* MgGeZn2O4 (Cm): PBEsol hole mass (harmonic mean over directions) 1.013 m_e
* high-temperature cubic SnNi3: PBE volume 13.1 Å³/atom [experimental value: volume 13.37 Å³/atom (diffraction)]